## Cs2SrSn4 (C2/m)
HSE06 results
theoretical electronic band gap: 1.2 eV

## A15 Zr3Sn
r²SCAN results
ΔHf: -0.4 eV/atom

## Ni8Os6Be7B8 (Fm-3m)
the learned potential PET-OMATPES, at its own relaxed structure and not DFT's results
volume after relaxation with a machine learning potential: 9.10 Å³/atom
ML-potential energy of formation for structures optimised with the same potential: -0.200 eV/atom
energy relative to competing phases from a machine-learning potential at its own optimized geometries: 167 meV atom⁻¹

## LiBeN (Pnma)
r2SCAN+rVV10 results
K0: 105 GPa

## Ti3Se3SBr4 (Pm)
r2SCAN+rVV10 results
density ρ: 4.49 g/cm^3
E_coh per atom: 4.22 eV/atom

## ScWC2 (P63/mmc)
PBE results
magnetic moment: 0.0 μ_B/atom

## zinc tetrafluoroborate (P-3)
r2SCAN+rVV10 results
density ρ: 3.15 g/cm^3
energy relative to the most stable decomposition products: -21 meV atom⁻¹
E_coh per atom: 4.89 eV/atom

## CrSiSe3 (R-3)
r2SCAN+rVV10 results
ΔHf: -0.7 eV/atom

## Li3Ca3AsP2 (P-62m)
r²SCAN results
density ρ: 2.59 g/cm^3
energy relative to the most stable decomposition products: 4 meV atom⁻¹
E_coh per atom: 3.50 eV/atom

## CaLa2MgAl2 (P-3m1)
PBE results
mean atomic volume: 28 Å³/atom

## manganese monosilicide (Pm-3m)
PBE results
mean atomic volume: 11 Å³/atom
lab value: MnSi (P213): volume 11.82 Å³/atom (diffraction)

## SbBrF2 (C2)
PBE+D3 results
theoretical electronic band gap: 3.4 eV

## SrMo2O7 (Pccm)
r²SCAN results
mean atomic volume: 19 Å³/atom

## rock-salt YSb (Fm-3m)
r2SCAN+rVV10, from the Fermi surface results
⟨ħω_p⟩: 2.24 eV

## KBrO3 (R3m)
diffusion Monte Carlo on cohesion (with LDA's fixed nodes) results
atomisation energy per atom calculated with diffusion QMC: 2.69 eV/atom

## NaVF3 (Fddd)
r2SCAN+rVV10 results
magnetic moment: 0.0 μ_B/atom